First-principles data

Calculations on NbTeSe (R3m) with r²SCAN+rVV10 yield an interlayer sliding barrier of 2.52 meV/Å² and an energy barrier for interlayer sliding at the more resistant gap if two exist of 2.52 meV/Å².
Calculations on LaAgTiO4 (P4/nmm) with r²SCAN yield a V/N of 13.3 Å^3/atom. Experimentally, LaAgTiO4 (P4/nmm) has a volume of 13.31 Å³/atom (diffraction).
With rev-vdW-DF2, we obtain for Y₃C (C2/m, #12) a volumetric mass density of 4.64 g/cm3, an E_compound − E_competing phases of 46 meV atom⁻¹ and a density of states at the Fermi level of 1.45 per eV per atom.
Calculations on Ba₂₄Ge₇O₃₆(CO₄) (I-4m2, #119) with r²SCANh yield a calculated band gap Eg of 4.64 eV.
With r²SCAN, we obtain for SrSi₄O₉ (P-6c2, #188) a total magnetic moment per atom of 0.00 μ_B/atom.
Calculations on Zn2VN3 (Cmc21) with an optimally tuned hybrid (PBE-based, with a spin-orbit correction) yield a calculated band gap indirectness (E_dir − Eg) from the optimally tuned hybrid of 0.19 eV.
Calculations on the In₃AsS₂ (100) surface (Pmma, #51) with r²SCAN yield a surface energy σ of 0.43 J/m^2.
Calculations on Cu (Pm-3m, #221) (no spin) with r²SCAN+rVV10 yield a V/N of 11.5 Å^3/atom. When Cu (Fm-3m) is measured, the volume is 11.79 Å³/atom (293 K, diffraction).
With r²SCAN, we obtain for BaCa(O₂)₂ (P-1, #2) a shear modulus G of 37 GPa and an elastic modulus (E) of 96 GPa.
Calculations on shandite-type Ni₃In₂Se₂ with r²SCAN yield a V/N of 17.2 Å^3/atom.
With r²SCAN, we obtain for MgZr₂N₃ (Pnma, #62) a ΔHf of -1.74 eV per atom.
With HSE06, as a correction to r²SCAN+rVV10, we obtain for the Ag₂SnTe₂S (100) surface (Cmc2₁, #36) a HSE06 ionization potential of 5.21 eV and an electron affinity χ of the lowest-energy surface calculated with HSE06 of 4.50 eV.